DFT results

Crystal  Symmetry  Case  measured  Method  Result
Zn5O4Cl2  P-4m2  -  -  r2SCAN+rVV10  enthalpy of formation -1.56 eV/atom
RuPSe  P21/c  -  -  r2SCAN  atomic volume 16.6 Å3/atom
Ag1 I6 Rb2 Rh1  P-3m1  -  -  PBEsol  enthalpy of formation -0.70 eV/atom
LiBO2  C2  -  LiBO2 (P21/c): formation enthalpy -1032.2 kJ/mol (298.15 K)  r2SCAN  enthalpy of formation -2.50 eV/atom
Br5 In1 K4  I4/m  -  -  HSE06  calculated band gap 3.65 eV
Ag1 Ga1  Pmma  -  -  r2SCAN  enthalpy of formation 0.06 eV/atom
scandium chromate  Pbcn  -  -  r2SCAN  magnetic moment per atom 0.00 μB per atom
AgBaO2  P4/mmm  -  -  r2SCAN+rVV10  atomic volume 16.5 Å3/atom
YNiBN  P4/nmm  -  -  r2SCAN  spectral width of the hyperbolic region 0.00 eV; chroma in the L*a*b* color space 7; CIE 1976 lightness (L*) 65; color coordinate a* -7; b* 2; minimum plasma energy over polarizations 4.38 eV
As1 Bi1 Pb1  P3m1  -  -  r2SCAN+rVV10  calculated density 9.04 g/cm³; decomposition energy (negative if stable) 12 meV per atom; cohesive energy per atom 2.96 eV/atom; Fermi-level density of states 0.127 per eV per atom
Al1 Si1 Te1  R-3m  -  -  r2SCAN+rVV10  atomic volume 27.1 Å3/atom
Sr3Co(CN)3  P63/m  -  -  HSE06  calculated smallest valence-to-conduction band separation at the same k-point 2.03 eV
Cu4 Po1 Rb1 S2  P4/mmm  -  -  PBEsol  intrinsic resistivity at 300 K 43.4 micro-ohm cm
trinickel boride  Pnma  -  volume 9.48 Å³/atom (293 K, diffraction)  PBEsol, at 300 K with vibrations  atomic volume at 300 K with phonon contributions (PBEsol) 9.20 Å3/atom
BiHfSbO6  P312  -  -  r2SCAN  magnetic moment per atom 0.00 μB per atom
Ca4 Sn1 Te5  I4/m  -  -  r2SCAN  enthalpy of formation -1.58 eV/atom
RbZn4As3  P4/mmm  -  -  r2SCAN+rVV10  calculated density 5.42 g/cm³; decomposition energy (negative if stable) -18 meV per atom; cohesive energy per atom 2.48 eV/atom
Ba1 Cs3 Sb1 Te1  P-6m2  element: Ba  -  r2SCAN+rVV10, harmonic  minimum optical phonon frequency at q = 0 (r2SCAN, imaginary given as negative) -19 cm⁻¹; highest zone-centre mode frequency from r²SCAN, neglecting LO–TO splitting 108 cm⁻¹; minimum r2SCAN phonon frequency at cell-doubling zone-boundary points (negative if imaginary) -26 cm⁻¹; frequency of the most unstable phonon mode from r2SCAN (negative, or 0 if all modes are stable) -26 cm⁻¹; highest lattice vibrational frequency from the r2SCAN meta-GGA 124 cm⁻¹
ordered ScMg1.5Cd1.5  R3m  -  -  r2SCAN  r2SCAN resistivity of a square wire of width 8 nm at 300 K 33.2 micro-ohm cm
B1 Ca1 Ir1  P213  -  -  r2SCAN  calculated density 8.17 g/cm³; decomposition energy (negative if stable) 125 meV per atom; cohesive energy per atom 5.66 eV/atom; Fermi-level density of states 0.29 per eV per atom
As1 Cs6 F15 Hf3  P31m  -  -  r2SCAN  enthalpy of formation -3.39 eV/atom
Br1 C1 Cd1 Lu1  P-3m1  -  -  r2SCAN+D4  enthalpy of formation -0.64 eV/atom
O6 Re1 V1  C2  -  -  r2SCAN+rVV10  enthalpy of formation -1.94 eV/atom
As4 Br1 Cs1 O6  P6/mmm  -  -  r2SCAN+rVV10  calculated density 4.44 g/cm³; decomposition energy (negative if stable) -34 meV per atom; cohesive energy per atom 4.09 eV/atom
CsCl-type PdBe  -  -  -  PBE  calculated band gap 0.00 eV
Br1 I1 Zr1  C2/m  -  -  r2SCAN+rVV10  enthalpy of formation -1.28 eV/atom
Ca2 O6 Si1 Ti1  Fm-3m  -  -  r2SCAN+rVV10  magnetic moment per atom 0.00 μB per atom
Ga1 Ti2  P63/mmc  -  -  r2SCAN+rVV10  calculated band gap 0.00 eV
Ga1 Ir3 Si1 Y1  C2/m  -  -  PBEsol  enthalpy of formation -0.82 eV/atom
LiHBrCl  Pmn21  -  -  r2SCAN  magnetic moment per atom 0.00 μB per atom
alpha-germanium selenide  -  -  -  r2SCAN+rVV10  max(⟨me*⟩, ⟨mh*⟩) 1.03 m_0
As1 Hg1 O4 Zn1  P-1  -  -  r2SCAN+rVV10  magnetic moment per atom 0.00 μB per atom